Calculated properties

Cs2RbBi3Te2SSe3 (P1) by DFT-r2SCAN => highest zone-centre vibration of the computed cell 207.6 cm⁻¹, energy of mixing from Cs3Bi3Te2SSe3 and Rb3Bi3Te2SSe3 in the Cm structure 2.675 meV/atom
NiSe2 (P-3m1), +1.2% biaxial strain in the (0001) plane by r²SCAN+rVV10 => volume 18.3 Å³ per atom; vs measured: unstrained NiSe2 (Pa-3): volume 17.67 Å³/atom (diffraction)
ordered ZnS0.25Se0.5Te0.25 (I-42m) by DFT-PBEsol => formation energy -0.62 eV per atom
La2Sn2S3OCl2 (Pm) by DFT-HSE06 => calculated smallest direct gap 2.455 eV, hole mass (harmonic mean over directions) 1.484 m_e